As measured, TlBiS2 (R-3m) has a volume of 26.59 Å³/atom (295 K, diffraction).
Task: estimate the LDA result for TlBiS2 [R-3m].
Answer: volume 25.1 Å³/atom

In the lab, K2Te (Fm-3m) at ambient pressure shows a volume of 46.50 Å³/atom (diffraction).
Task: estimate the revTPSS result for antifluorite potassium telluride (at a pressure of 1.5 GPa).
Answer: volume 42.5 Å³/atom

Task: estimate the LDA result for the nickel indium nitride Ni₃InN [#221].
Answer: volume 10.8 Å³/atom

In experiments on CaO (Fm-3m), the volume is 13.92 Å³/atom (298 K, diffraction).
Q: What does PBEsol give for calcium oxide?
A: The volume is 13.6 Å³/atom.

As measured, TiH2 (I4/mmm) at ambient pressure has a volume of 7.25 Å³/atom (diffraction).
Q: What does r2SCAN give for tetragonal titanium hydride (at a pressure of 7.5 GPa)?
A: The volume is 6.8 Å³/atom.

Q: What does PBEsol give for the cadmium zinc antimonide CdZn₂Sb₂ [#164]?
A: The volume is 23.3 Å³/atom.

Task: estimate the LDA result for the strontium copper phosphide SrCuP [#194].
Answer: volume 19.5 Å³/atom

Q: What does PBEsol give for the niobium molybdenum aluminum carbide NbMoAlC [#187]?
A: The volume is 13.7 Å³/atom.

Q: What does SCAN give for the scandium gallium nitride ScGaN₂ [#166]?
A: The volume is 10.4 Å³/atom.

When Sn (I41/amd) is measured, the volume is 27.05 Å³/atom (diffraction).
Q: What does PBE give for hexagonal diamond Sn [P63/mmc]?
A: The volume is 36.6 Å³/atom.

As measured, LaCd (Pm-3m) at ambient pressure has a volume of 29.89 Å³/atom (diffraction).
Q: What does PBEsol give for B2 LaCd (at a pressure of 1 GPa)?
A: The volume is 28.2 Å³/atom.

Task: estimate the PBEsol result for GeSi₃ [#115] (-2.4% (001) biaxial strain).
Answer: volume 20.0 Å³/atom

In the lab, Nb (Im-3m) shows a volume of 18.56 Å³/atom (diffraction).
Q: What does vdW-DF2 give for niobium?
A: The volume is 19.3 Å³/atom.

Experimentally, unstrained LiCl (Fm-3m) has a volume of 17.00 Å³/atom (diffraction).
Q: What does PET-MAD-S 1.6 (machine-learned potential) give for rock-salt lithium chloride (+3% (110) biaxial strain)?
A: The volume is 17.5 Å³/atom.

Measurements on CaCl2 (Pnnm) find a volume of 28.09 Å³/atom (diffraction).
Q: What does PET-OMat-S (machine-learned potential) give for CaCl2 [Fm-3m]?
A: The volume is 25.6 Å³/atom.

Q: What does PBEsol give for TiNi₂Zr intermetallic [#225]?
A: The volume is 14.5 Å³/atom.